Computed values

compound, space group, case, theory, theoretical E_g (direct) [eV], lab value
HfO2, No. 137, "(101) facet, 14.6 Å film", HISS+SOC, 6.859, "bulk HfO2 (monoclinic, P21/c): smallest direct gap = 5.61 eV (powder, 300 K, diffuse reflectance)"
YS2, No. 14, "(001) facet, 11.6 Å film", DFT-HSE06, 2.315, -